First-principles data

- B3AlN2As2 in P3m1: r2SCAN cell volume per atom 11.1 A^3/atom
- HfMoN2 in P-6m2, uniaxial [1-100] strain of -2%: PBE cell volume per atom 10.9 A^3/atom
- Ruddlesden–Popper Li2SrNb2O7 in Cmcm: PBEsol lattice constant a 17.96 Å, unit-cell parameter b 5.584 Å, length of lattice vector c 5.570 Å, density ρ 4.748 g/cm3, mean nearest-neighbor separation 2.001 Å, distance from niobium to the closest atom in its first coordination shell 1.860 Å [measured: a = 18.007, b = 5.598, c = 5.592 Å (diffraction, on the paper's own axes)]
- Cu2O in Pn-3m, biaxially strained by -1.5% in the (001) plane: HSE06+D3(BJ) calculated E_gap 2.02 eV [measured: unstrained Cu2O (Pn-3m): band gap 2.17 eV (0 K)]
- SnHfS2Te2 in Pm: LDA cell volume per atom 26.5 A^3/atom
- Cd2TeS in P4/mmm: rev-vdW-DF2 (remark: doubtful) density of states N(E) averaged over approximately EF ± 0.2 eV 0.236 states/eV per atom
- SnSi5C6 in P3m1: GW (G0W0 from PBEsol) calculated E_gap 1.46 eV
- Ti2CSn in P63/mmc, at the lattice parameters of Hf2CSn: PBE density of states N(E) averaged over approximately EF ± 0.2 eV 0.674 states/eV per atom
- Zn4SSe2Te in P3m1: PET-MAD-S 1.6 (machine-learned potential) lowest zone-centre optic mode frequency (negative when imaginary) 42.91 cm-1
- Sc2CF2 in P-3m1: r2SCAN (remark: doubtful) hole effective mass (harmonic mean over directions) 1.098 mₑ
- RbGaH4 in I-4m2, +1.5% shear strain between [001] and [110]: LDA hole effective mass (harmonic mean over directions) 0.860 mₑ, E(ε) − E(0) 0.019 meV atom⁻¹, shear stress 0.029 GPa
- ZrSi5N8 in R-3m: MACE-MPA-0 (machine-learned potential) lowest zone-centre optic mode frequency (negative when imaginary) 114.7 cm-1
- K2Co2ZrO6 in C2/m: PBE+U lattice constant a 10.28 Å, unit-cell parameter b 5.953 Å, length of lattice vector c 6.749 Å, conventional-cell β 120.3 °
- Na2PdC2 in P-3m1, biaxially strained by +1.2% in the (0001) plane: WC CBM effective mass 0.22 mₑ
- TiWAl2Co2 in Pm: r2SCAN+rVV10 (remark: doubtful: it includes the strain energy of another functional's geometry) total energy with respect to the Imm2-ordered phase 23.52 meV atom⁻¹
- PtNiCuAl3 in P3m1: MACE-MPA-0 (machine-learned potential) arithmetic mean of the Voigt and Reuss shear moduli 34.17 GPa, Hill Young's modulus EH 95.66 GPa, second-order elastic constant C11 242.3 GPa, second-order elastic constant C12 128.7 GPa, second-order elastic constant C13 103.6 GPa, second-order elastic constant C33 276.2 GPa